Simulation summary

crystal, space group, case, method, remark, volume [Å³/atom], observed
Hg₂Cd₂SSe₃, No. 156, -, r²SCAN+D3(BJ), -, 27.9, -
Al₂YN₃, No. 44, -, DFT-r2SCAN, -, 12.6, -
NbTlO₃, No. 99, -, SevenNet-0 (machine-learned potential), -, 17.4, -
MnCaF₆, No. 148, "biaxial ε∥ = +0.5%, (0001) plane", r²SCAN+rVV10, doubtful: it relaxed to a cell whose proportions differ from the given one's by over 8%, 13.2, -
TlRb₂I₃, No. 71, "biaxial ε∥ = +0.75%, (001) plane", DFT-r2SCAN, -, 48.7, -
SnZrS₃Se, No. 12, -, DFT-r2SCAN, -, 24.7, -
AlGaN₂, No. 115, P = 10 GPa, PET-MAD-S 1.6+D3(BJ) (machine-learned potential), -, 10.3, -
HfZr2S2Se2Te2, Cm, +1.2% biaxial strain in the (001) plane, r²SCAN+D3(BJ), -, 27.4, -
Pd₃Zr₃TiHf₂Mg₃, No. 35, -, PET-OMat-S (machine-learned potential), -, 19.8, -
LaAgOSe, P4/nmm, -, vdW-DF-C09, -, 19.4, -
Ti₂ZrN₃, No. 123, -, DFT-r2SCAN, -, 10.5, -
AuIn2, Fm-3m, -, BEEF-vdW, -, 26.3, volume 22.91 Å³/atom (diffraction)
HfSe₂, No. 61, -, DFT-r2SCAN, -, 22.7, -
NaLiBF5, C2/c, -, DFT-r2SCAN, -, 11.3, -
Ga₂Ag₄La, No. 139, -, rMS-RPBEl, -, 19.4, -
Cu₂ZrSc₃, No. 123, "biaxial ε∥ = -1.2%, (001) plane", DFT-r2SCAN, -, 19.0, -